{"formula": "Mg₂Al₂Te₂S₃", "sg": "P3̄m1", "xc": "r²SCAN", "incompressibility [GPa]": 26}
{"formula": "PrVO₄", "sg": "I4₁/amd", "xc": "r2SCAN+rVV10", "G [GPa]": 39, "elastic modulus [GPa]": 108}
{"formula": "Bi2Fe4O9", "sg": "Pbam", "xc": "r²SCAN", "G [GPa]": 45, "elastic modulus [GPa]": 115}
{"formula": "Si2Se", "sg": "Cmcm", "xc": "optB86b-vdW", "calculated E_gap [eV]": 0.0}
{"formula": "RaMo(AsO₄)₂", "sg": "C2/m", "xc": "r2SCAN+U", "incompressibility [GPa]": 56}
{"formula": "In₃CrO₆(111) surface", "sg": "Ia3̄", "xc": "HSE06, as a correction to r2SCAN+U+rVV10", "ionisation potential at the HSE06 level [eV]": 7.21, "electron affinity (EA) from the HSE06 hybrid functional [eV]": 3.92}
{"formula": "TiGaAl₂", "sg": "P4/mmm", "xc": "r²SCAN", "average volume per atom [Å3/atom]": 15}
{"formula": "Ca₃H₅Cl", "sg": "Cmcm", "xc": "r²SCAN", "calculated E_gap [eV]": 2.5}
{"formula": "Tl2CdSnTe4", "sg": "I-42m", "xc": "HSE06+D3", "average volume per atom [Å3/atom]": 31, "experiment": "volume 32.02 Å³/atom (175 K, diffraction)"}
{"formula": "L12 Pt₃Sn", "sg": "Pm3̄m", "xc": "r²SCAN", "G [GPa]": 64, "elastic modulus [GPa]": 176}
{"formula": "Pt₃Se₄", "sg": "R3̄m", "xc": "r2SCAN+rVV10", "average volume per atom [Å3/atom]": 20}
{"formula": "Ir₂B", "sg": "P6₃/mmc", "case": "dilute Cu impurity", "xc": "r²SCAN", "Cu solution energy E_sol [eV]": 0.26, "solution energy of Cu at the solubility limit [eV]": 0.30, "change in supercell volume due to one Cu atom [Å3]": -1.9, "heat of solution at saturation minus that from the element [eV]": 0.04}
{"formula": "Ni₂ZnSi₂(112̄0) surface", "sg": "P3̄m1", "case": "no spin", "xc": "r²SCAN", "surface energy σ [J m⁻²]": 1.3}
{"formula": "Ba2CaP2", "sg": "P21/c", "xc": "DD-r2SCANH with spin-orbit coupling", "offset of the lowest direct gap above the band gap computed with DD-r²SCANH [eV]": 0.00}
{"formula": "Hf3Ni4Ge4", "sg": "Immm", "xc": "r²SCAN", "magnetic moment per atom [Bohr magnetons per atom]": 0.0}
{"formula": "RhInSb(111) surface", "sg": "F4̄3m", "xc": "r²SCAN", "O adsorption energy (r2SCAN) [eV]": 1.19, "C adsorption energy (r2SCAN) [eV]": 3.62, "carbon adsorption energy minus oxygen adsorption energy with the r2SCAN meta-GGA functional [eV]": 2.429}